First-principles data

Fe2CuKS4 in #7 / r2SCAN meta-GGA / volume per atom: 21.5 Å³/atom
Ba2GeSe4 in P21/m / DFT (PBE) / volume per atom: 32.2 Å³/atom [experiment: volume 30.72 Å³/atom (diffraction)]
LiRhSe2 in Pnnm / r2SCAN+rVV10 / volume per atom: 16.7 Å³/atom
ThAu2CaO4 in #12 / HSE06 hybrid DFT / volume per atom: 17.9 Å³/atom
Pr2Li7C in #10 / r2SCAN meta-GGA / volume per atom: 23.0 Å³/atom
Rb2Ge4O9 in #12 / r2SCAN meta-GGA / volume per atom: 14.6 Å³/atom [experiment: Rb2Ge4O9 (P-3c1): volume 13.91 Å³/atom (295 K, diffraction)]
SnInCsTe4 in #82 / r2SCAN+rVV10 / volume per atom: 41.0 Å³/atom
Na3CrO3N in Pmn21 / DFT (PBE) / volume per atom: 15.4 Å³/atom
KHBOF3 in #4 / r2SCAN+rVV10 / volume per atom: 11.8 Å³/atom
ThLaI in #186 / r2SCAN+rVV10 / volume per atom: 34.9 Å³/atom
Mn3Li5F12 in #1 / r2SCAN+U / volume per atom: 10.7 Å³/atom
AuLiBr4 in #15 / HSE06+D3 / volume per atom: 26.4 Å³/atom
Li4Si in #164 / HSE06 hybrid DFT / volume per atom: 18.9 Å³/atom
ZrMgN2 in #227 / DFT (PBE) / volume per atom: 11.7 Å³/atom
NaCoMn2O6 in Cm / DFT (PBE) / volume per atom: 11.0 Å³/atom
NiBa2Si2 in #63 / r2SCAN meta-GGA / volume per atom: 26.6 Å³/atom